Computed values

CsCl-type CuY was studied in PET-OMAD-S (machine-learned potential), where its bulk modulus equals 72 GPa. Experimentally, it has a bulk modulus of 70.1 GPa (single crystal, from measured single-crystal elastic constants). Mo (space group Im-3m) (uniaxial [001] strain of -1.5%) was studied in HSE12s, where its density of states within about 0.2 eV of the Fermi level equals 0.450 states/eV per atom and its mean Fermi velocity equals 9.555 10⁵ m/s. Within DFT-HSE06, MnS<sub>2</sub>Sc<sub>2</sub>Se<sub>2</sub> (space group P1) is found to have a volume of 28 Å³/atom. Within PET-MAD-S 1.6 (machine-learned potential), RaSrSTe (space group R3m) (remark: without LO-TO splitting) is found to have a highest zone-center phonon frequency of 190 cm-1.